Computed values

Formula & Space group & System & Method & Remark & Result & observed \\
\hline
Cr3 Mg2 S8 Y1 & R-3m, rhombohedral & temperature: 300 & DFT (PBEsol) & without scattering by spins & κ$_L$ in the highest-conductivity direction (BTE, PBEsol, 300 K) 8.96 W/m·K; average κ$_L$ at 300 K without isotope scattering (PBEsol, phonon BTE) 8.53 W/m·K; lattice thermal conductivity along the a axis at 300 K from the Boltzmann transport equation with the PBEsol functional 8.20 W/m·K; κ$_{ph}$,b (300 K, PBEsol BTE) 8.20 W/m·K; κ$_{lat}$,c (300 K, BTE, PBEsol) 8.96 W/m·K & - \\
Cd1 Se4 Zn3 & P-43m, cubic & temperature: 300 & DFT (PBEsol) & - & κ$_L$ in the highest-conductivity direction (BTE, PBEsol, 300 K) 8.33 W/m·K; average κ$_L$ at 300 K without isotope scattering (PBEsol, phonon BTE) 8.52 W/m·K; relative contribution of four-phonon processes to the scattering of heat-carrying modes at 300 K, from the Boltzmann transport equation with the PBEsol functional 17.5 %; phonon mean free path at 50% cumulative lattice thermal conductivity at 300 K (BTE, PBEsol) 139.1 nm; lattice thermal conductivity along the a axis at 300 K from the Boltzmann transport equation with the PBEsol functional 8.33 W/m·K; κ$_{ph}$,b (300 K, PBEsol BTE) 8.33 W/m·K & - \\
Ba1 Se3 & P-42$_1$m, tetragonal & temperature: 300, grain: 20 & DFT (PBEsol) & - & κ$_L$ in the highest-conductivity direction (BTE, PBEsol, 300 K) 1.12 W/m·K; average κ$_L$ at 300 K without isotope scattering (PBEsol, phonon BTE) 1.13 W/m·K; relative contribution of four-phonon processes to the scattering of heat-carrying modes at 300 K, from the Boltzmann transport equation with the PBEsol functional 7.0 %; phonon mean free path at 50% cumulative lattice thermal conductivity at 300 K (BTE, PBEsol) 12.3 nm; lattice thermal conductivity along the a axis at 300 K from the Boltzmann transport equation with the PBEsol functional 1.12 W/m·K; κ$_{ph}$,b (300 K, PBEsol BTE) 1.12 W/m·K & thermal conductivity 1.07 W/(m K) (polycrystal, 295 K, total thermal conductivity of a semiconductor) \\
Mg1 O6 Sb2 & P4$_2$/mnm, tetragonal & temperature: 300, grain: 50 & DFT (PBEsol) & - & κ$_L$ in the highest-conductivity direction (BTE, PBEsol, 300 K) 27.95 W/m·K; average κ$_L$ at 300 K without isotope scattering (PBEsol, phonon BTE) 25.15 W/m·K; relative contribution of four-phonon processes to the scattering of heat-carrying modes at 300 K, from the Boltzmann transport equation with the PBEsol functional 3.5 %; phonon mean free path at 50% cumulative lattice thermal conductivity at 300 K (BTE, PBEsol) 103.3 nm; lattice thermal conductivity along the a axis at 300 K from the Boltzmann transport equation with the PBEsol functional 23.25 W/m·K; κ$_{ph}$,b (300 K, PBEsol BTE) 23.25 W/m·K & - \\
grossite CaAl$_4$O$_7$ & - & temperature: 300 & DFT (PBEsol) & - & κ$_L$ in the highest-conductivity direction (BTE, PBEsol, 300 K) 7.52 W/m·K; average κ$_L$ at 300 K without isotope scattering (PBEsol, phonon BTE) 5.62 W/m·K; relative contribution of four-phonon processes to the scattering of heat-carrying modes at 300 K, from the Boltzmann transport equation with the PBEsol functional 9.6 %; phonon mean free path at 50% cumulative lattice thermal conductivity at 300 K (BTE, PBEsol) 18.1 nm; lattice thermal conductivity along the a axis at 300 K from the Boltzmann transport equation with the PBEsol functional 5.15 W/m·K; κ$_{ph}$,b (300 K, PBEsol BTE) 4.20 W/m·K & - \\
wurtzite CdSe & P6$_3$mc, hexagonal & temperature: 300, grain: 20 & DFT (PBEsol) & - & κ$_L$ in the highest-conductivity direction (BTE, PBEsol, 300 K) 6.98 W/m·K; average κ$_L$ at 300 K without isotope scattering (PBEsol, phonon BTE) 6.42 W/m·K; relative contribution of four-phonon processes to the scattering of heat-carrying modes at 300 K, from the Boltzmann transport equation with the PBEsol functional 42.7 %; phonon mean free path at 50% cumulative lattice thermal conductivity at 300 K (BTE, PBEsol) 112.3 nm; lattice thermal conductivity along the a axis at 300 K from the Boltzmann transport equation with the PBEsol functional 5.97 W/m·K; κ$_{ph}$,b (300 K, PBEsol BTE) 5.97 W/m·K & thermal conductivity 6.2 W/(m K) (hexagonal, point group 6mm, single crystal, in the basal plane, 293 K) \\
Os1 Sn1 & P2$_1$3, cubic & temperature: 300 & DFT (PBEsol) & - & κ$_L$ in the highest-conductivity direction (BTE, PBEsol, 300 K) 2.49 W/m·K; average κ$_L$ at 300 K without isotope scattering (PBEsol, phonon BTE) 2.51 W/m·K; relative contribution of four-phonon processes to the scattering of heat-carrying modes at 300 K, from the Boltzmann transport equation with the PBEsol functional 4.4 %; phonon mean free path at 50% cumulative lattice thermal conductivity at 300 K (BTE, PBEsol) 13.9 nm; lattice thermal conductivity along the a axis at 300 K from the Boltzmann transport equation with the PBEsol functional 2.49 W/m·K; κ$_{ph}$,b (300 K, PBEsol BTE) 2.49 W/m·K & - \\
MgZnTe2 & P-4m2 & temperature: 300 & DFT (PBEsol) & - & κ$_L$ in the highest-conductivity direction (BTE, PBEsol, 300 K) 10.34 W/m·K; average κ$_L$ at 300 K without isotope scattering (PBEsol, phonon BTE) 9.97 W/m·K; relative contribution of four-phonon processes to the scattering of heat-carrying modes at 300 K, from the Boltzmann transport equation with the PBEsol functional 24.3 %; phonon mean free path at 50% cumulative lattice thermal conductivity at 300 K (BTE, PBEsol) 210.8 nm; lattice thermal conductivity along the a axis at 300 K from the Boltzmann transport equation with the PBEsol functional 10.34 W/m·K; κ$_{ph}$,b (300 K, PBEsol BTE) 10.34 W/m·K & - \\
Ca2 O1 Sb2 Sr2 & I4/mmm, tetragonal & temperature: 300 & DFT (PBEsol) & - & κ$_L$ in the highest-conductivity direction (BTE, PBEsol, 300 K) 4.49 W/m·K; average κ$_L$ at 300 K without isotope scattering (PBEsol, phonon BTE) 3.54 W/m·K; relative contribution of four-phonon processes to the scattering of heat-carrying modes at 300 K, from the Boltzmann transport equation with the PBEsol functional 18.6 %; phonon mean free path at 50% cumulative lattice thermal conductivity at 300 K (BTE, PBEsol) 22.1 nm; lattice thermal conductivity along the a axis at 300 K from the Boltzmann transport equation with the PBEsol functional 4.49 W/m·K; κ$_{ph}$,b (300 K, PBEsol BTE) 4.49 W/m·K & - \\
Ag2CdSiTe4 & I-42m & temperature: 300 & DFT (PBEsol) & - & κ$_L$ in the highest-conductivity direction (BTE, PBEsol, 300 K) 1.27 W/m·K; average κ$_L$ at 300 K without isotope scattering (PBEsol, phonon BTE) 1.23 W/m·K; relative contribution of four-phonon processes to the scattering of heat-carrying modes at 300 K, from the Boltzmann transport equation with the PBEsol functional 26.5 %; phonon mean free path at 50% cumulative lattice thermal conductivity at 300 K (BTE, PBEsol) 42.8 nm; lattice thermal conductivity along the a axis at 300 K from the Boltzmann transport equation with the PBEsol functional 1.27 W/m·K; κ$_{ph}$,b (300 K, PBEsol BTE) 1.27 W/m·K & - \\
gamma-Mg$_2$GeO$_4$ & - & temperature: 300, grain: 20 & DFT (PBEsol) & - & κ$_L$ in the highest-conductivity direction (BTE, PBEsol, 300 K) 30.90 W/m·K; average κ$_L$ at 300 K without isotope scattering (PBEsol, phonon BTE) 32.28 W/m·K; relative contribution of four-phonon processes to the scattering of heat-carrying modes at 300 K, from the Boltzmann transport equation with the PBEsol functional 2.9 %; phonon mean free path at 50% cumulative lattice thermal conductivity at 300 K (BTE, PBEsol) 104.9 nm; lattice thermal conductivity along the a axis at 300 K from the Boltzmann transport equation with the PBEsol functional 30.90 W/m·K; κ$_{ph}$,b (300 K, PBEsol BTE) 30.90 W/m·K & - \\
Cs2 Mn1 Te2 & Ibam, orthorhombic & temperature: 300 & DFT (PBEsol) & without scattering by spins & κ$_L$ in the highest-conductivity direction (BTE, PBEsol, 300 K) 0.97 W/m·K; average κ$_L$ at 300 K without isotope scattering (PBEsol, phonon BTE) 0.59 W/m·K; lattice thermal conductivity along the a axis at 300 K from the Boltzmann transport equation with the PBEsol functional 0.44 W/m·K; κ$_{ph}$,b (300 K, PBEsol BTE) 0.35 W/m·K; κ$_{lat}$,c (300 K, BTE, PBEsol) 0.97 W/m·K & - \\
MgZnS2 & P-4m2 & temperature: 300 & DFT (PBEsol) & - & κ$_L$ in the highest-conductivity direction (BTE, PBEsol, 300 K) 17.67 W/m·K; average κ$_L$ at 300 K without isotope scattering (PBEsol, phonon BTE) 17.48 W/m·K; relative contribution of four-phonon processes to the scattering of heat-carrying modes at 300 K, from the Boltzmann transport equation with the PBEsol functional 11.1 %; phonon mean free path at 50% cumulative lattice thermal conductivity at 300 K (BTE, PBEsol) 129.6 nm; lattice thermal conductivity along the a axis at 300 K from the Boltzmann transport equation with the PBEsol functional 17.67 W/m·K; κ$_{ph}$,b (300 K, PBEsol BTE) 17.67 W/m·K & - \\
Nb2 Ni4 O9 & P-3c1, trigonal & temperature: 300, grain: 20 & DFT (PBEsol) & without scattering by spins & κ$_L$ in the highest-conductivity direction (BTE, PBEsol, 300 K) 6.01 W/m·K; average κ$_L$ at 300 K without isotope scattering (PBEsol, phonon BTE) 5.68 W/m·K; lattice thermal conductivity along the a axis at 300 K from the Boltzmann transport equation with the PBEsol functional 6.01 W/m·K; κ$_{ph}$,b (300 K, PBEsol BTE) 6.01 W/m·K; κ$_{lat}$,c (300 K, BTE, PBEsol) 4.80 W/m·K & - \\
Mg2 Se1 Te1 & R3m, rhombohedral & temperature: 300 & DFT (PBEsol) & - & κ$_L$ in the highest-conductivity direction (BTE, PBEsol, 300 K) 9.24 W/m·K; average κ$_L$ at 300 K without isotope scattering (PBEsol, phonon BTE) 8.95 W/m·K; relative contribution of four-phonon processes to the scattering of heat-carrying modes at 300 K, from the Boltzmann transport equation with the PBEsol functional 18.7 %; phonon mean free path at 50% cumulative lattice thermal conductivity at 300 K (BTE, PBEsol) 63.6 nm; lattice thermal conductivity along the a axis at 300 K from the Boltzmann transport equation with the PBEsol functional 9.24 W/m·K; κ$_{ph}$,b (300 K, PBEsol BTE) 9.24 W/m·K & - \\
ZnAl2Se2S2 & C2 & temperature: 300 & DFT (PBEsol) & - & κ$_L$ in the highest-conductivity direction (BTE, PBEsol, 300 K) 10.18 W/m·K; average κ$_L$ at 300 K without isotope scattering (PBEsol, phonon BTE) 9.58 W/m·K; relative contribution of four-phonon processes to the scattering of heat-carrying modes at 300 K, from the Boltzmann transport equation with the PBEsol functional 7.0 %; phonon mean free path at 50% cumulative lattice thermal conductivity at 300 K (BTE, PBEsol) 126.5 nm; lattice thermal conductivity along the a axis at 300 K from the Boltzmann transport equation with the PBEsol functional 8.28 W/m·K; κ$_{ph}$,b (300 K, PBEsol BTE) 10.18 W/m·K & - \\
Hg2 S3 Te1 Zn2 & C2, monoclinic & temperature: 300 & DFT (PBEsol) & - & κ$_L$ in the highest-conductivity direction (BTE, PBEsol, 300 K) 1.18 W/m·K; average κ$_L$ at 300 K without isotope scattering (PBEsol, phonon BTE) 1.17 W/m·K; relative contribution of four-phonon processes to the scattering of heat-carrying modes at 300 K, from the Boltzmann transport equation with the PBEsol functional 31.4 %; phonon mean free path at 50% cumulative lattice thermal conductivity at 300 K (BTE, PBEsol) 37.7 nm; lattice thermal conductivity along the a axis at 300 K from the Boltzmann transport equation with the PBEsol functional 1.16 W/m·K; κ$_{ph}$,b (300 K, PBEsol BTE) 1.16 W/m·K & - \\
Sc3AlO6 & Cmc21 & temperature: 300 & DFT (PBEsol) & - & κ$_L$ in the highest-conductivity direction (BTE, PBEsol, 300 K) 5.72 W/m·K; average κ$_L$ at 300 K without isotope scattering (PBEsol, phonon BTE) 4.60 W/m·K; relative contribution of four-phonon processes to the scattering of heat-carrying modes at 300 K, from the Boltzmann transport equation with the PBEsol functional 8.4 %; phonon mean free path at 50% cumulative lattice thermal conductivity at 300 K (BTE, PBEsol) 18.6 nm; lattice thermal conductivity along the a axis at 300 K from the Boltzmann transport equation with the PBEsol functional 4.64 W/m·K; κ$_{ph}$,b (300 K, PBEsol BTE) 3.44 W/m·K & - \\
CaMnSiO4 & Pnma & temperature: 300 & DFT (PBEsol) & without scattering by spins & κ$_L$ in the highest-conductivity direction (BTE, PBEsol, 300 K) 3.29 W/m·K; average κ$_L$ at 300 K without isotope scattering (PBEsol, phonon BTE) 3.01 W/m·K; lattice thermal conductivity along the a axis at 300 K from the Boltzmann transport equation with the PBEsol functional 2.51 W/m·K; κ$_{ph}$,b (300 K, PBEsol BTE) 3.15 W/m·K; κ$_{lat}$,c (300 K, BTE, PBEsol) 3.29 W/m·K & - \\
Ag2 Al1 In1 Se4 & I-4, tetragonal & temperature: 300 & DFT (PBEsol) & - & κ$_L$ in the highest-conductivity direction (BTE, PBEsol, 300 K) 0.92 W/m·K; average κ$_L$ at 300 K without isotope scattering (PBEsol, phonon BTE) 0.89 W/m·K; relative contribution of four-phonon processes to the scattering of heat-carrying modes at 300 K, from the Boltzmann transport equation with the PBEsol functional 33.8 %; phonon mean free path at 50% cumulative lattice thermal conductivity at 300 K (BTE, PBEsol) 32.6 nm; lattice thermal conductivity along the a axis at 300 K from the Boltzmann transport equation with the PBEsol functional 0.92 W/m·K; κ$_{ph}$,b (300 K, PBEsol BTE) 0.92 W/m·K & - \\
chalcopyrite AgGaTe$_2$ & - & temperature: 300 & DFT (PBEsol) & - & κ$_L$ in the highest-conductivity direction (BTE, PBEsol, 300 K) 2.47 W/m·K; average κ$_L$ at 300 K without isotope scattering (PBEsol, phonon BTE) 2.48 W/m·K; relative contribution of four-phonon processes to the scattering of heat-carrying modes at 300 K, from the Boltzmann transport equation with the PBEsol functional 24.1 %; phonon mean free path at 50% cumulative lattice thermal conductivity at 300 K (BTE, PBEsol) 101.8 nm; lattice thermal conductivity along the a axis at 300 K from the Boltzmann transport equation with the PBEsol functional 2.46 W/m·K; κ$_{ph}$,b (300 K, PBEsol BTE) 2.46 W/m·K & thermal conductivity 1 W/(m K) (chalcopyrite, 300 K) \\
Lu3Sb5O12 & I-43m & temperature: 300, grain: 20 & DFT (PBEsol) & - & κ$_L$ in the highest-conductivity direction (BTE, PBEsol, 300 K) 1.22 W/m·K; average κ$_L$ at 300 K without isotope scattering (PBEsol, phonon BTE) 1.26 W/m·K; relative contribution of four-phonon processes to the scattering of heat-carrying modes at 300 K, from the Boltzmann transport equation with the PBEsol functional 13.6 %; phonon mean free path at 50% cumulative lattice thermal conductivity at 300 K (BTE, PBEsol) 21.0 nm; lattice thermal conductivity along the a axis at 300 K from the Boltzmann transport equation with the PBEsol functional 1.22 W/m·K; κ$_{ph}$,b (300 K, PBEsol BTE) 1.22 W/m·K & - \\
Be1 Hg2 Te3 & Cmc2$_1$, orthorhombic & temperature: 300 & DFT (PBEsol) & - & κ$_L$ in the highest-conductivity direction (BTE, PBEsol, 300 K) 1.36 W/m·K; average κ$_L$ at 300 K without isotope scattering (PBEsol, phonon BTE) 1.20 W/m·K; relative contribution of four-phonon processes to the scattering of heat-carrying modes at 300 K, from the Boltzmann transport equation with the PBEsol functional 28.9 %; phonon mean free path at 50% cumulative lattice thermal conductivity at 300 K (BTE, PBEsol) 97.2 nm; lattice thermal conductivity along the a axis at 300 K from the Boltzmann transport equation with the PBEsol functional 1.06 W/m·K; κ$_{ph}$,b (300 K, PBEsol BTE) 1.18 W/m·K & - \\
Be1 S4 Zn3 & R3m, rhombohedral & temperature: 300 & DFT (PBEsol) & - & κ$_L$ in the highest-conductivity direction (BTE, PBEsol, 300 K) 22.38 W/m·K; average κ$_L$ at 300 K without isotope scattering (PBEsol, phonon BTE) 22.88 W/m·K; relative contribution of four-phonon processes to the scattering of heat-carrying modes at 300 K, from the Boltzmann transport equation with the PBEsol functional 13.9 %; phonon mean free path at 50% cumulative lattice thermal conductivity at 300 K (BTE, PBEsol) 204.8 nm; lattice thermal conductivity along the a axis at 300 K from the Boltzmann transport equation with the PBEsol functional 22.38 W/m·K; κ$_{ph}$,b (300 K, PBEsol BTE) 22.38 W/m·K & - \\
Mg2 Si1 & Fm-3m, cubic & temperature: 300 & DFT (PBEsol) & - & κ$_L$ in the highest-conductivity direction (BTE, PBEsol, 300 K) 10.60 W/m·K; average κ$_L$ at 300 K without isotope scattering (PBEsol, phonon BTE) 11.26 W/m·K; relative contribution of four-phonon processes to the scattering of heat-carrying modes at 300 K, from the Boltzmann transport equation with the PBEsol functional 8.2 %; phonon mean free path at 50% cumulative lattice thermal conductivity at 300 K (BTE, PBEsol) 24.1 nm; lattice thermal conductivity along the a axis at 300 K from the Boltzmann transport equation with the PBEsol functional 10.60 W/m·K; κ$_{ph}$,b (300 K, PBEsol BTE) 10.60 W/m·K & thermal conductivity 7.78 W/(m K) (300 K) \\
ZnPdF6 & R-3 & temperature: 300 & DFT (PBEsol) & - & κ$_L$ in the highest-conductivity direction (BTE, PBEsol, 300 K) 7.53 W/m·K; average κ$_L$ at 300 K without isotope scattering (PBEsol, phonon BTE) 6.11 W/m·K; relative contribution of four-phonon processes to the scattering of heat-carrying modes at 300 K, from the Boltzmann transport equation with the PBEsol functional 11.0 %; phonon mean free path at 50% cumulative lattice thermal conductivity at 300 K (BTE, PBEsol) 22.1 nm; lattice thermal conductivity along the a axis at 300 K from the Boltzmann transport equation with the PBEsol functional 5.36 W/m·K; κ$_{ph}$,b (300 K, PBEsol BTE) 5.36 W/m·K & - \\
chalcopyrite MgSiAs2 & I-42d & temperature: 300 & DFT (PBEsol) & - & κ$_L$ in the highest-conductivity direction (BTE, PBEsol, 300 K) 11.69 W/m·K; average κ$_L$ at 300 K without isotope scattering (PBEsol, phonon BTE) 11.52 W/m·K; relative contribution of four-phonon processes to the scattering of heat-carrying modes at 300 K, from the Boltzmann transport equation with the PBEsol functional 12.9 %; phonon mean free path at 50% cumulative lattice thermal conductivity at 300 K (BTE, PBEsol) 128.5 nm; lattice thermal conductivity along the a axis at 300 K from the Boltzmann transport equation with the PBEsol functional 11.69 W/m·K; κ$_{ph}$,b (300 K, PBEsol BTE) 11.69 W/m·K & - \\
Ba3 P1 Sb2 & P-62m, hexagonal & temperature: 300 & DFT (PBEsol) & - & κ$_L$ in the highest-conductivity direction (BTE, PBEsol, 300 K) 1.63 W/m·K; average κ$_L$ at 300 K without isotope scattering (PBEsol, phonon BTE) 1.47 W/m·K; relative contribution of four-phonon processes to the scattering of heat-carrying modes at 300 K, from the Boltzmann transport equation with the PBEsol functional 6.2 %; phonon mean free path at 50% cumulative lattice thermal conductivity at 300 K (BTE, PBEsol) 22.8 nm; lattice thermal conductivity along the a axis at 300 K from the Boltzmann transport equation with the PBEsol functional 1.38 W/m·K; κ$_{ph}$,b (300 K, PBEsol BTE) 1.38 W/m·K & - \\
Cd4 Hg1 Te5 & R3m, rhombohedral & temperature: 300 & DFT (PBEsol) & - & κ$_L$ in the highest-conductivity direction (BTE, PBEsol, 300 K) 2.71 W/m·K; average κ$_L$ at 300 K without isotope scattering (PBEsol, phonon BTE) 2.47 W/m·K; relative contribution of four-phonon processes to the scattering of heat-carrying modes at 300 K, from the Boltzmann transport equation with the PBEsol functional 36.2 %; phonon mean free path at 50% cumulative lattice thermal conductivity at 300 K (BTE, PBEsol) 90.6 nm; lattice thermal conductivity along the a axis at 300 K from the Boltzmann transport equation with the PBEsol functional 2.71 W/m·K; κ$_{ph}$,b (300 K, PBEsol BTE) 2.71 W/m·K & - \\
O7 Rb2 W2 & P2$_1$/c, monoclinic & temperature: 300 & DFT (PBEsol) & - & κ$_L$ in the highest-conductivity direction (BTE, PBEsol, 300 K) 3.63 W/m·K; average κ$_L$ at 300 K without isotope scattering (PBEsol, phonon BTE) 2.12 W/m·K; relative contribution of four-phonon processes to the scattering of heat-carrying modes at 300 K, from the Boltzmann transport equation with the PBEsol functional 13.0 %; phonon mean free path at 50% cumulative lattice thermal conductivity at 300 K (BTE, PBEsol) 3.4 nm; lattice thermal conductivity along the a axis at 300 K from the Boltzmann transport equation with the PBEsol functional 3.63 W/m·K; κ$_{ph}$,b (300 K, PBEsol BTE) 0.58 W/m·K & - \\
Ce1 O8 Th3 & R-3m, rhombohedral & temperature: 300, grain: 20 & DFT (PBEsol) & - & κ$_L$ in the highest-conductivity direction (BTE, PBEsol, 300 K) 11.83 W/m·K; average κ$_L$ at 300 K without isotope scattering (PBEsol, phonon BTE) 11.30 W/m·K; relative contribution of four-phonon processes to the scattering of heat-carrying modes at 300 K, from the Boltzmann transport equation with the PBEsol functional 3.3 %; phonon mean free path at 50% cumulative lattice thermal conductivity at 300 K (BTE, PBEsol) 33.0 nm; lattice thermal conductivity along the a axis at 300 K from the Boltzmann transport equation with the PBEsol functional 11.83 W/m·K; κ$_{ph}$,b (300 K, PBEsol BTE) 11.83 W/m·K & - \\
ilmenite-type ZnSnO$_3$ & - & temperature: 300 & DFT (PBEsol) & - & κ$_L$ in the highest-conductivity direction (BTE, PBEsol, 300 K) 6.68 W/m·K; average κ$_L$ at 300 K without isotope scattering (PBEsol, phonon BTE) 6.31 W/m·K; relative contribution of four-phonon processes to the scattering of heat-carrying modes at 300 K, from the Boltzmann transport equation with the PBEsol functional 13.0 %; phonon mean free path at 50% cumulative lattice thermal conductivity at 300 K (BTE, PBEsol) 42.5 nm; lattice thermal conductivity along the a axis at 300 K from the Boltzmann transport equation with the PBEsol functional 6.68 W/m·K; κ$_{ph}$,b (300 K, PBEsol BTE) 6.68 W/m·K & - \\